Compound, Symmetry, Case, Method, Remark, Result, observed
monoclinic AsBiTe3, "Cm, #8", -, rVV10, -, mean electron mass 0.18 m_e, -
tetragonal CaGeZn, "P4/nmm, #129", at the lattice parameters of CaZnSn, r2SCAN meta-GGA, -, "density of states within about 0.2 eV of the Fermi level 0.143 states/eV per atom; resistivity times mean free path, ρλ (mean over directions) 73.24 10⁻¹⁶ Ω m²; resistivity times mean free path, ρλ (in the basal plane) 51.44 10⁻¹⁶ Ω m²", -
tetragonal ordered GaSb0.5P0.5, "P-4m2, #115", -, DFT-LDA, -, calculated band gap 0.00 eV, -
hexagonal AgGaZr, "P63/mmc, #194", -, HISS, -, density of states within about 0.4 eV of the Fermi level 0.547 states/eV per atom, -
YTa2Si2C, P4/mmm, -, r2SCAN meta-GGA, -, "density of states within about 0.2 eV of the Fermi level 0.431 states/eV per atom; Drude plasma energy (mean over directions) 3.252 eV; Drude plasma energy (in the basal plane) 3.542 eV; Drude plasma energy (along c) 2.573 eV; resistivity times mean free path, ρλ (mean over directions) 19.64 10⁻¹⁶ Ω m²; resistivity times mean free path, ρλ (in the basal plane) 16.67 10⁻¹⁶ Ω m²", -
cubic Li3SbSe4, "P-43m, #215", -, DFT (PBEsol), -, calculated smallest direct gap 1.800 eV, -
rhombohedral Cl6Cu2InTl, "R-3, #148", under 2 GPa pressure, r2SCAN meta-GGA, -, calculated smallest direct gap 1.871 eV, -
cubic CuNi, "Pm-3m, #221", -, WC, -, net moment 0.08 μB/atom, -
tetragonal LiNaS, "P4/nmm, #129", -, PET-OMAD-S (machine-learned potential), without LO-TO splitting, top optical phonon 445 cm-1, -
trigonal BeCd2Te3, "P3m1, #156", -, evGW@r2SCAN, -, calculated band gap 2.34 eV, -
Ca2LaTaO6, R-3, -, B3LYP, -, elastic constant C33 202.6 GPa; elastic constant C44 61.99 GPa; Poisson's ratio (Hill average) 0.281; longitudinal speed of sound in a polycrystal 6.252 km/s; transverse speed of sound in a polycrystal 3.451 km/s; elastic Debye temperature 466.4 K, -
cubic Ir7Mn, "Fm-3m, #225", -, DFT (PBEsol), not the ground state, volume 13.8 Å³/atom, -
hexagonal AlB8Cd2Ta, "P6/mmm, #191", -, r2SCAN meta-GGA, -, energy of formation 0.02 eV/atom, -
K2NiF4-type Ca2O4Si, "I4/mmm, #139", -, optPBE-vdW, -, volume 10.9 Å³/atom, Ca2O4Si (P21/c): volume 12.32 Å³/atom (diffraction)
tetragonal I4InNa, "I-4, #82", -, SCAN+rVV10, -, hole mass (harmonic mean over directions) 0.988 m_e, -
tetragonal CuInSnTe4, "I-4, #82", -, DFT-LDA, -, energy of formation -0.17 eV/atom, -